Mo$_{3}$CrCN$_{3}$ [Pm, No. 6] / SCAN / cell volume per atom 9.6 Å³ per atom
Cu$_{2}$TeSe [P$\bar{6}$m2, No. 187] / GGA-PBEsol / ρ 6.324 g/cm³ / mean NN distance 2.437 Å / cell length a 4.120 Å / c-axis lattice parameter 17.88 Å / mean first-shell distance at the Te site 2.496 Å
Li4Cu4PAs3 [Amm2] / GGA-PBEsol / heat of formation -0.40 eV/atom
carborundum (SiC) [Amm2, No. 38] / GGA-PBEsol (remark: without LO-TO splitting) / top zone-centre optical mode 887 cm-1 [expt.: SiC (3-layer polytype, F-43m): highest zone-centre phonon 795 cm⁻¹ (Raman)]
In$_{3}$Ag$_{5}$O$_{4}$ [C2/m, No. 12] / PW91 / electronic density of states near the Fermi level (within about 0.4 eV) 0.110 states/eV per atom
Cu$_{4}$In$_{3}$GaO$_{8}$ [P$\bar{3}$m1, No. 164] / GGA-PBEsol / cell length a 3.225 Å / c-axis lattice parameter 23.10 Å / ρ 6.356 g/cm³ / mean NN distance 1.907 Å / shortest Cu nearest-neighbour distance 1.828 Å / longest Cu bond length in the first coordination shell 1.829 Å
Mg$_{3}$BiPAs$_{2}$ [P$\bar{6}$m2, No. 187], at p = 1.5 GPa / GGA-PBEsol (remark: without LO-TO splitting) / top zone-centre optical mode 427 cm-1
Sc$_{2}$SeTe$_{2}$ [R$\bar{3}$m, No. 166] / DFT-LDA / electronic density of states near the Fermi level (within about 0.2 eV) 0.134 states/eV per atom / Voigt–Reuss–Hill shear modulus 27.69 GPa / Young's modulus (Voigt–Reuss–Hill average) 67.65 GPa / elastic stiffness coefficient c$_{11}$ 91.81 GPa / elastic stiffness coefficient c$_{12}$ 20.21 GPa / elastic stiffness coefficient c$_{13}$ 19.75 GPa
Ag$_{3}$Sb [Pmm2, No. 25], (100) biaxial strain, ε$_{∥}$ = +2%, ε$_{⊥}$ = 0 / PW91 (remark: doubtful) / avg. Fermi velocity v$_{F}$ 8.162 10⁵ m/s
InTe [Fm-3m], -3% uniaxial strain along [001] / PBE+D3(BJ) (remark: doubtful) / strain energy E$_{s}$ 9.029 meV/atom
ErZnPb [F$\bar{4}$3m, No. 216], (001) biaxial strain, ε$_{∥}$ = +3%, ε$_{⊥}$ = 0 / GGA-PBEsol (remark: not the ground state) / net magnetic moment μ 0.78 μB per atom
Hf$_{2}$WMo$_{2}$C$_{5}$ [R$\bar{3}$m, No. 166], (0001) in-plane biaxial strain of -2% / GGA-PBE / electronic density of states near the Fermi level (within about 0.2 eV) 0.479 states/eV per atom
AcH2 [Fm-3m], -1.5% uniaxial strain along [111] / r2SCAN meta-GGA / softest optical mode frequency at q = 0 (negative if unstable) 787.0 cm-1
MoO3, sheet / GGA-PBE / ionization energy 8.49 eV
NaLaSn$_{2}$O$_{6}$ [P4/mmm, No. 123] / r2SCAN meta-GGA / heat of formation -2.36 eV/atom
hafnium(IV) sulfide (HfS$_{2}$), two-dimensional structure / HSEsol / computed band gap 2.06 eV
InGa$_{3}$Al$_{2}$N$_{6}$ [Cm, No. 8], [100] axis strained uniaxially by -2% / GGA-PBEsol / hole effective mass m$_{h}$* harmonically averaged over directions 0.596 m_e / strain energy E$_{s}$ 3.865 meV/atom / applied uniaxial stress (σ > 0 for tension) -5.172 GPa
In$_{4}$AlN$_{5}$ [I4/mmm, No. 139] / GGA-PBEsol / ρ 7.797 g/cm³ / mean NN distance 2.184 Å / cell length a 3.230 Å / c-axis lattice parameter 22.71 Å / In-site bond length averaged over the 6 nearest neighbours 2.297 Å
cubic SrNbO$_{3}$, uniaxial [110] strain of -1.5%, laterally clamped / PET-OMAD-S (machine-learned potential) / strain energy E$_{s}$ 2.565 meV/atom / applied uniaxial stress (σ > 0 for tension) -4.293 GPa
1T-zirconium(IV) selenide / DFT-LDA (remark: doubtful: it includes the strain energy of another functional's geometry) / E − E(P21/c) -47.49 meV/atom
Ca$_{2}$PbSnO$_{6}$ [C2/m, No. 12] / HSE06@PBE / computed smallest direct gap 2.209 eV
KScSTe [Pmm2, No. 25] / r2SCAN meta-GGA / cell volume per atom 37.0 Å³ per atom
FePtNi [P3m1, No. 156], (0001) in-plane biaxial strain of -2% / r2SCAN meta-GGA / net magnetic moment μ 1.31 μB per atom
Hf$_{2}$Zr$_{2}$Se$_{5}$Te$_{3}$ [Pm, No. 6] / DFT-LDA / electronic density of states near the Fermi level (within about 0.4 eV) 0.242 states/eV per atom
MoRu [P$\bar{6}$m2, No. 187] / GGA-PBEsol / electronic density of states near the Fermi level (within about 0.2 eV) 0.897 states/eV per atom / avg. Fermi velocity v$_{F}$ 5.089 10⁵ m/s
zinc-blende SnGe, at p = 4 GPa / DFT-LDA / computed smallest direct gap 0.166 eV
Zn3S2Se [Cm], -2.4% uniaxial strain along [100] / HSE06@PBE / computed band gap 2.87 eV
TlBGaAl$_{2}$As$_{5}$ [R3m, No. 160] / PET-OMat-S (machine-learned potential) / B$_{0}$ 63 GPa
zinc monoselenide (ZnSe), (001) in-plane biaxial strain of +1% / GGA-PBE / ρ 5.050 g/cm³ / mean NN distance 2.489 Å / shortest Se nearest-neighbour distance 2.489 Å / longest Se bond length in the first coordination shell 2.489 Å [expt.: unstrained ZnSe (stilleite, cubic, F-43m): density 5.263 g/cm³ (298 K, X-ray cell volume)]
BaZnOSe [Pm], +1.5% biaxial strain in the (001) plane / GGA-PBE / longest Zn bond length in the first coordination shell 2.029 Å / strain along the (001) plane normal -1.552 %
In3BP4 [P-43m] / PET-OMat-S (machine-learned potential) / B$_{0}$ 74 GPa
GeN4Si2Zn [I-4, #82] / vdW-DF-cx / computed band gap 0.00 eV